Simulation summary

PtSeS [P3m1] | r²SCAN+rVV10 (remark: without LO-TO splitting) | highest optical phonon frequency at Γ 317 cm-1
V2Ca2SrO8 [R-3] | DFT (r2SCAN) (remark: without LO-TO splitting) | highest optical phonon frequency at Γ 902 cm-1
ZnSrO2 [Pnma] | DFT (r2SCAN) (remark: without LO-TO splitting) | highest optical phonon frequency at Γ 652 cm-1
Ca2AgSbO6 [P21/m] | DFT (r2SCAN) (remark: without LO-TO splitting) | highest optical phonon frequency at Γ 726 cm-1
NH4B3O5 [C2/c] | DFT (r2SCAN) (remark: without LO-TO splitting) | highest optical phonon frequency at Γ 3463 cm-1
W2InAgO8 [C2/c] | DFT (r2SCAN) (remark: without LO-TO splitting) | highest optical phonon frequency at Γ 897 cm-1
NiBaTeO6 [P312] | r²SCAN+U (remark: without LO-TO splitting) | highest optical phonon frequency at Γ 696 cm-1
Ni2EuAs2 [I4/mmm] | DFT (r2SCAN) (remark: without LO-TO splitting) | highest optical phonon frequency at Γ 239 cm-1
ZrInF5 [C2/c] | DFT (r2SCAN) (remark: has imaginary modes; without LO-TO splitting) | highest optical phonon frequency at Γ 609 cm-1
AlLiSi [F-43m] | DFT (r2SCAN) (remark: without LO-TO splitting) | highest optical phonon frequency at Γ 375 cm-1
SnMgCu2Te4 [I-42m] | r²SCAN+rVV10 (remark: without LO-TO splitting) | highest optical phonon frequency at Γ 275 cm-1
I2O5 [P21/c] | DFT (r2SCAN) (remark: without LO-TO splitting) | highest optical phonon frequency at Γ 845 cm-1 [experiment: highest zone-centre phonon = 834 cm⁻¹ (Raman spectroscopy)]
Ga8O18B4 [Cm] | DFT (r2SCAN) (remark: without LO-TO splitting) | highest optical phonon frequency at Γ 1380 cm-1
V4MgS8 [F-43m] | DFT (r2SCAN) (remark: without LO-TO splitting) | highest optical phonon frequency at Γ 414 cm-1
NbLiO2 [R3m] | DFT (r2SCAN) (remark: without LO-TO splitting) | highest optical phonon frequency at Γ 637 cm-1
BiOS [I4/mmm] | r²SCAN+rVV10 (remark: without LO-TO splitting) | highest optical phonon frequency at Γ 520 cm-1